Calculated properties

1. indium(III) iodide (P21/c): DFT-HSE06 theoretical least direct gap 3.06 eV
2. Fe4BN5 (I-4): DFT-r2SCAN theoretical least direct gap 0.59 eV
3. WSI (F-43m): DFT-HSE06 theoretical least direct gap 2.08 eV
4. MoVKO6 (P-1): DFT-HSE06 theoretical least direct gap 4.15 eV
5. NiHf (Fd-3m): DFT-r2SCAN theoretical least direct gap 0.39 eV
6. Fe2AgKTe4 (P2): r2SCAN+rVV10 theoretical least direct gap 0.56 eV
7. TaLaBa2O6 (C2/m): DFT-HSE06 theoretical least direct gap 5.21 eV
8. tribarium tungstate (Fm-3m): DFT-HSE06 theoretical least direct gap 4.15 eV, theoretical band gap with spin-orbit coupling 4.11 eV, density 6.66 g/cm³, energy above competing phases 102 meV/atom
9. TcCs2I5 (P4/mmm): DFT-HSE06 theoretical least direct gap 1.40 eV
10. PdTeCl (Pnma): HSEsol theoretical least direct gap 0.97 eV, density 6.22 g/cm³, energy above competing phases 14 meV/atom
11. BaBiO2Cl (P-4m2): DFT-HSE06 theoretical least direct gap 4.27 eV [expt.: BaBiO2Cl (Cmcm): band gap 3.71 eV (powder, UV-vis diffuse reflectance)]
12. Mn2PrNaO6 (R32): DFT-HSE06 (remark: 4f levels left out) theoretical least direct gap 2.41 eV
13. PbBr2 (R-3m): DFT-HSE06 theoretical least direct gap 3.42 eV [expt.: PbBr2 (Pnma): optical gap 3.93 eV (8 K, two-photon excitation spectroscopy)]
14. In2YNaF6 (Fm-3m): DFT-PBE theoretical least direct gap 3.60 eV
15. Ni3K2O4 (Fddd): r2SCAN+rVV10 theoretical least direct gap 1.21 eV
16. TcLaO2N (Pnma): DFT-r2SCAN theoretical least direct gap 0.33 eV
17. AcTlTe2 (Fm-3m): DFT-HSE06 theoretical least direct gap 1.76 eV
18. HfLaN2F (Imma): DFT-HSE06 theoretical least direct gap 2.69 eV, density 8.37 g/cm³
19. cesium selenite (Pnma): DFT-r2SCAN theoretical least direct gap 4.70 eV
20. PbLiKO2 (C2/m): HSE06+D3 theoretical least direct gap 3.54 eV, density 5.74 g/cm³, energy above competing phases 45 meV/atom
21. Cs5TaS4Cl2 (Pmmn): DFT-HSE06 theoretical least direct gap 3.79 eV, theoretical band gap with spin-orbit coupling 3.77 eV, density 3.50 g/cm³, energy above competing phases 55 meV/atom
22. K3ReO2C4N4 (P-1): DFT-HSE06 theoretical least direct gap 3.93 eV
23. TaNa2SbO6 (R-3): DFT-HSE06 theoretical least direct gap 5.04 eV, density 6.36 g/cm³, energy above competing phases 23 meV/atom
24. Bi2MgI2 (R-3m): DFT-HSE06 theoretical least direct gap 0.95 eV
25. LuLiO2 (I41/amd): DFT-HSE06 theoretical least direct gap 5.88 eV
26. Sr2CuZn2As3 (P63/mmc): DFT-HSE06 theoretical least direct gap 0.62 eV, density 5.45 g/cm³, energy above competing phases -2 meV/atom
27. Mg2PbCl6 (P-31m): HSEsol theoretical least direct gap 5.17 eV, theoretical band gap with spin-orbit coupling 4.12 eV, density 3.51 g/cm³, energy above competing phases 18 meV/atom
28. BiAcRa2O6 (R-3): DFT-HSE06 theoretical least direct gap 3.83 eV
29. NbS2Cl2 (C2/m): HSEsol theoretical least direct gap 2.52 eV, density 3.28 g/cm³ [expt.: density 3.45 g/cm³ (monoclinic, X-ray density)]
30. MoAlRbI7 (C2/m): r2SCAN+rVV10 theoretical least direct gap 1.90 eV
31. Sc2O6S (C222): PBE0 theoretical least direct gap 6.42 eV, density 2.74 g/cm³, energy above competing phases 135 meV/atom
32. TlTaO2I2 (P4/mmm): DFT-HSE06 theoretical least direct gap 2.44 eV